DFT results

Formula	Symmetry	System	Theory	Remark	Result	lab value
PdPtSe2Te2	Pm, No. 6	-	MACE-MPA-0 (machine-learned potential)	without LO-TO splitting	maximum zone-center phonon frequency (no LO-TO splitting) 176 1/cm	-
In4PAs3	Amm2	-	r2SCAN+rVV10	-	formation energy from the elements -0.35 eV per atom	-
AsGa4P2Sb	Pmm2, No. 25	(100) plane strained biaxially by -2%	GFN1-xTB (tight binding)	-	total energy per atom referenced to zero strain 7.566 meV/atom; half-trace of the in-plane stress tensor (compression negative) -2.466 GPa	-
TaNbO5	Pm	-1% uniaxial strain along [001]	GGA-PBE	doubtful	electron effective mass 0.62 mₑ	-
rutile MgF2	P42/mnm	-	GGA-PBEsol	-	calculated E_gap 6.92 eV	band gap = 12.2 eV
WZ AsIn	-	-	SCAN	-	mean atomic volume 28.2 Å³ per atom	AsIn (F-43m): volume = 27.79 Å³/atom (diffraction)
ordered Mg0.2Zn0.8O	C2/m, No. 12	-	GGA-PBEsol	-	formation energy from the elements -1.64 eV per atom	-
shandite-type Ni3Sn2S2	R-3m	-	HSEsol	-	calculated E_gap 0.00 eV	band gap = 0 eV (metallic, no gap)